| crystal | space group | functional | remark | atomic volume [Å^3/atom] | measured |
|---|---|---|---|---|---|
| rock salt ruthenium monohydride | - | PET-MAD-S 1.6 (machine-learned potential) | - | 7.8 | - |
| La2Co3Ir | R-3m | DFT-PBEsol | - | 16.1 | - |
| Ni2As | Fm-3m | SOGGA | - | 13.0 | - |
| InGa2Al2B3P8 | P2 | MS2 | - | 17.2 | - |
| SrNi4P2 | P4_2/mnm | DFT (r2SCAN) | - | 13.5 | - |
| VFe2Pt3 | P4/mmm | PET-OMat-S (machine-learned potential) | - | 14.1 | - |
| InGa5P2As4 | Pm | PET-OMat-S (machine-learned potential) | - | 23.7 | - |
| Sc2Sb2SeS | P4mm | PET-OMAD-S (machine-learned potential) | - | 21.7 | - |
| Lu3InS6 | R-3 | DFT (r2SCAN) | - | 23.9 | - |
| K4Hf3TiS8 | R-3m | DFT (r2SCAN) | - | 21.6 | - |
| KInBr3 | R3 | DFT-PBEsol | - | 35.3 | - |
| Co2MgAl | I4/mmm | DFT-PBEsol | - | 12.1 | - |
| HfNb2WC4 | Cm | hybrid DFT (HSE06) | - | 11.1 | - |
| Ag2Pd4Al | P1 | DFT-PBEsol | - | 15.0 | - |
| Sc4GaC2Sb | P-6m2 | MACE-MPA-0 (machine-learned potential) | - | 17.7 | - |
| SnPbCd8Se2Te8 | Cmmm | DFT-PBEsol | - | 27.0 | - |
| As2S3 | C2 | rev-vdW-DF2 | doubtful | 24.0 | As2S3 (P21/c): volume = 23.14 Å³/atom (diffraction) |
| Nb2Fe | I4/mcm | DFT-PBEsol | - | 15.2 | - |
| Ca2Ru2BC | P4mm | hybrid DFT (HSE06) | - | 20.4 | - |
| K2CdCl2Br2 | I4/mmm | PET-OMAD-S+D3(BJ) (machine-learned potential) | - | 29.6 | - |
| KLiS | P4/nmm | DFT-PBEsol | - | 21.0 | - |
| ZrSnS4 | C2/c | rev-vdW-DF2 | - | 23.0 | - |
| Sr4Ca6Pd3Ir | P1 | DFT (r2SCAN) | - | 31.9 | - |
| Mn2Ga2Si | P-3m1 | SevenNet-0 (machine-learned potential) | - | 14.1 | - |
| In3AsS3 | Cm | PET-OMat-S (machine-learned potential) | - | 29.4 | - |
| Zr3Ti3CoSe2 | P-62m | DFT-PBEsol | - | 16.8 | - |
| Mn2FePtNi8 | Cm | DFT-PBEsol | - | 11.2 | - |
| ScAgF4 | P2_1/c | hybrid DFT (HSE06) | - | 15.5 | - |
| Au3Sn2Bi2 | C2/m | PET-MAD-S 1.6 (machine-learned potential) | - | 25.7 | - |
| Ca3Pd4Bi2 | C2/m | PET-OMat-S (machine-learned potential) | - | 24.3 | - |
| HfTi2N3 | C2/m | MACE-MPA-0 (machine-learned potential) | - | 10.4 | - |
| Ag2Cu3In | Cm | DFT (r2SCAN) | doubtful: it relaxed to a cell whose proportions differ from the given one's by over 8% | 15.1 | - |